PBE predicts that wurtzite InAs (space group P63mc) has a bulk modulus of 48 GPa. Experiment gives InAs (F-43m) a bulk modulus of 57.2 GPa. MACE-MPA-0+D3(BJ) (machine-learned potential) predicts that PbBi₂TiO₆ (space group R3, #146) has a bulk modulus of 78 GPa. r²SCAN predicts that AlSb (space group F-43m) (on the lattice of GaSb) has a bulk modulus of 62 GPa. Experiment gives unstrained AlSb (zincblende, F-43m) a bulk modulus of 58 GPa. SevenNet-l3i5 (machine-learned potential) predicts that HfZr₂N₃ (space group C2/c, #15) has a bulk modulus of 250 GPa. PBE predicts that Zn₃SSe₂ (space group I4̄m2, #119) has a bulk modulus of 61 GPa. PBE gives wurtzite CdTe (space group P63mc) (started as Cmc21) a bulk modulus of 36 GPa. Measurements on CdTe (cubic, F-43m) find a bulk modulus of 42.4 GPa (298 K). PET-OMat-S (machine-learned potential) gives HfVSi (space group F4̄3m, #216) a bulk modulus of 80 GPa. optB88-vdW gives Al2TeSe (space group R3m) a bulk modulus of 33 GPa. MACE-MPA-0 (machine-learned potential) predicts that Mn₃AuZn₂ (space group Cmmm, #65) has a bulk modulus of 103 GPa. PBEsol gives Al₃NP₂ (space group P3m1, #156) (keeping the Ga₃NP₂ lattice) a bulk modulus of 97 GPa. MACE-MPA-0 (machine-learned potential) predicts that NaLiV2Se4 (space group P2/m) has a bulk modulus of 43 GPa. SevenNet-l3i5 (machine-learned potential) predicts that GaSc₃N₄ (space group P4̄3m, #215) has a bulk modulus of 148 GPa. SevenNet-l3i5+D3(BJ) (machine-learned potential) predicts that BaMgSeTe (space group R3m, #160) has a bulk modulus of 44 GPa. LDA predicts that BSbO₄ (space group I4₁/amd, #141) has a bulk modulus of 224 GPa. MACE-MPA-0 (machine-learned potential) predicts that Mo₇CrN₈ (space group Pmm2, #25) has a bulk modulus of 403 GPa. PBEsol gives Rb₂SeBr₆ (space group Fm3̄m, #225) (keeping the K₂SeBr₆ lattice) a bulk modulus of 17 GPa. PET-MAD-S 1.6 (machine-learned potential) predicts that Y₂Sc₅GaN₈ (space group P4/mmm, #123) has a bulk modulus of 179 GPa. PBEsol predicts that LiAsSe₂ (space group C2/m, #12) has a bulk modulus of 31 GPa. PBEsol predicts that rock-salt zirconium nitride has a bulk modulus of 270 GPa. In experiments on ZrN (Fm-3m), the bulk modulus is 248 GPa. GFN1-xTB (tight binding) gives Ga₆N₅P (space group Cm, #8) a bulk modulus of 86 GPa. GFN1-xTB (tight binding) gives PbGe₇ (space group P3m1, #156) a bulk modulus of 62 GPa. PBE+D3(BJ) gives InGaS2 (space group P-6m2) a bulk modulus of 33 GPa. PBEsol predicts that Mg₃GaC (space group Pm3̄m, #221) has a bulk modulus of 68 GPa. r²SCAN predicts that lanthanum monotelluride (space group Fm3̄m, #225) (keeping the LaSe lattice) has a bulk modulus of 123 GPa. r²SCAN predicts that TaMoC₂ (space group P4/mmm, #123) (keeping the ZrTaC₂ lattice) has a bulk modulus of 209 GPa. PET-OMat-S (machine-learned potential) gives Pb₂GeSi (space group R3m, #160) a bulk modulus of 43 GPa. MACE-MPA-0+D3(BJ) (machine-learned potential) predicts that anatase hafnium oxide (space group I4₁/amd, #141) has a bulk modulus of 169 GPa. In experiments on HfO2 (PbCl2 type, Pnma), the bulk modulus is 340 GPa. PBEsol predicts that TiMo (space group Pm3̄m, #221) has a bulk modulus of 186 GPa. rev-vdW-DF2 predicts that Mg₂CdSnO₄ (space group Pm, #6) has a bulk modulus of 100 GPa. PBEsol predicts that NaCl-type strontium telluride has a bulk modulus of 36 GPa. Measurements on it find a bulk modulus of 40 GPa. PBE predicts that LaBi (space group Fm-3m) has a bulk modulus of 48 GPa. When it is measured, the bulk modulus is 52 GPa (rock salt (B1), powder, high-pressure synchrotron XRD). MACE-MPA-0+D3(BJ) (machine-learned potential) gives Sr₃ZnO₄ (space group Pm3̄m, #221) a bulk modulus of 99 GPa.